DFT results

With PET-OMAD-S (machine-learned potential), we obtain for IrPtSi2 in Pmn21 (+1% uniaxial strain along [100]) a volume per atom of 14 A^3/atom. As measured, FePt (P4/mmm) has a volume of 13.80 Å³/atom (diffraction). With r²SCAN, we obtain for rhombohedral FePt (iron platinum) in R-3m a volume per atom of 14 A^3/atom. Calculations on monoclinic Si2CGe in Cm with r²SCAN yield a volume per atom of 15 A^3/atom. With PBEsol0, we obtain for alpha-GeTe in R3m a computed minimum direct energy gap of 1.625 eV. Calculations on CoPtAl in F-43m with GGA-PBEsol yield a computed band gap of 0.0 eV. With revPBE+D3(BJ), we obtain for rhombohedral ordered AlP0.5As0.5 in R3m a directional harmonic mean hole mass ⟨1/m_h*⟩⁻¹ of 0.323 m₀. Calculations on InAlP2 in P-4m2 with WC (remark: doubtful: it includes the strain energy of another functional's geometry) yield a formation enthalpy of -0.4 eV atom⁻¹. Calculations on alpha-lithium aluminum oxide with PBEsol+D3(BJ) yield a conduction-band effective mass of 0.52 m₀. With GGA-PBE, we obtain for a sheet of PbPS3 (+4% biaxial strain in its plane) an ionization potential of 6.1 eV. Calculations on AuScSn2O6 in Pmm2 (at 5 GPa) with GGA-PBE yield a conduction-band effective mass of 0.30 m₀. When Cr2Te3 (P-31c) is measured, the ordered moment is 2.78 μB (for Cr, the largest of three Cr sites, by neutron scattering, on a single crystal). Calculations on rhombohedral Cr2Te3 (chromium(III) telluride) in R-3 (uniaxial strain ε = +1.2% along [0001]) with HSE yield a highest spin moment of any atom of 3.172 Bohr magnetons. With GGA-PBEsol, we obtain for orthorhombic NaOH (sodium hydroxide) in Pbcm (remark: doubtful) a directional harmonic mean hole mass ⟨1/m_h*⟩⁻¹ of 1.335 m₀. With GGA-PBEsol, we obtain for orthorhombic Ta2NbWO8 in Imm2 (biaxial ε_∥ = +0.8%, (001) plane) a computed band gap of 0.0 eV. With r²SCAN, we obtain for rhombohedral Hf2W2C3 in R-3m (+1.5% uniaxial deformation along [0001], cell otherwise fixed) a mean density of states in a window of roughly ±0.2 eV centred on E_F of 0.497 states/eV per atom. Calculations on monoclinic ordered Ge0.5Si0.5O2 in C2 with GGA-PBE yield a computed minimum direct energy gap of 4.069 eV. Calculations on In4AlP5 in Imm2 with AM05 yield a directional harmonic mean hole mass ⟨1/m_h*⟩⁻¹ of 0.171 m₀. Calculations on hexagonal HfRhGe in P-62m (biaxial ε_∥ = +2%, (0001) plane) with r²SCAN yield a volume per atom of 16 A^3/atom. Calculations on hexagonal WAsBr in P-6m2 (at p = 2 GPa) with rev-vdW-DF2 yield a mean density of states in a window of roughly ±0.2 eV centred on E_F of 0.743 states/eV per atom. Calculations on trigonal Ga3As2Sb in P3m1 (lattice fixed to that of In3As2Sb) with HSE03 yield a computed band gap of 0.0 eV. Calculations on monoclinic CrTiCN in Cm with LDA yield a total magnetic moment per atom of 0.0 μ_B/atom. With GFN1-xTB (tight binding), we obtain for cubic Si4Ge3C in P-43m (-1.5% uniaxial deformation along [111], cell otherwise fixed) a DOS(E_F) of 0.104 states/eV per atom, an E_strain of 2.515 meV atom⁻¹ and a uniaxial stress σ (positive in tension) of -2.736 GPa. Calculations on trigonal Au4Ag5Sn3 in P3m1 with PW91 yield a mean density of states in a window of roughly ±0.4 eV centred on E_F of 0.246 states/eV per atom. With GGA-PBEsol, we obtain for cubic MnFe in Pm-3m (uniaxial strain ε = +1.5% along [111]) a volume per atom of 11 A^3/atom. With r²SCAN, we obtain for tetragonal ordered Cs0.5K1.5MnF6 in P-4m2 a highest spin moment of any atom of 2.820 Bohr magnetons. Calculations on an atomically thin sheet of WS2 (tungsten disulfide) (uniaxial ΔL/L_0 = +0.5% along the in-plane direction orthogonal to a shortest lattice vector) with HSE06@PBE yield a computed band gap of 2.5 eV. As measured, unstrained TiAg (P4/mmm) has a volume of 17.17 Å³/atom (diffraction). With PW91, we obtain for γ-CuTi-type TiAg (biaxial ε_∥ = +1.5%, (001) plane) a volume per atom of 18 A^3/atom. Calculations on hexagonal BaCu in P63/mmc (biaxial ε_∥ = +3.6%, (11-20) plane) with PET-MAD-S 1.6 (machine-learned potential) yield a volume per atom of 37 A^3/atom. With SevenNet-l3i5 (machine-learned potential), we obtain for cubic ZrNi4Pd in F-43m a compression modulus of 186 GPa. Calculations on Ga3AsSb2 in Imm2 (+2.4% biaxial strain in the (001) plane, other dimensions held) with GGA-PBEsol yield a mean nearest-neighbour distance of 2.569 angstrom, a min. As–1NN distance of 2.506 angstrom and a maximum first-shell bond length around arsenic of 2.560 angstrom. Calculations on orthorhombic ordered Sc0.75Ga0.25N in Pmmm (lattice fixed to that of Sc3InN4) with r2SCAN+rVV10 yield a Debye temperature derived from elastic moduli of 722.3 K. With GGA-PBE, we obtain for L12 Fe3Ga (remark: without LO-TO splitting) a highest-frequency Γ mode without LO–TO splitting of 285 cm-1. With RPBE, we obtain for orthorhombic Mn3Ni2AgP3 in Amm2 (biaxially strained by +1.6% in the (001) plane, cell otherwise fixed) a mean density of states in a window of roughly ±0.2 eV centred on E_F of 0.702 states/eV per atom, a near-E_F spin polarization of -25.64 % and a highest spin moment of any atom of 2.636 Bohr magnetons.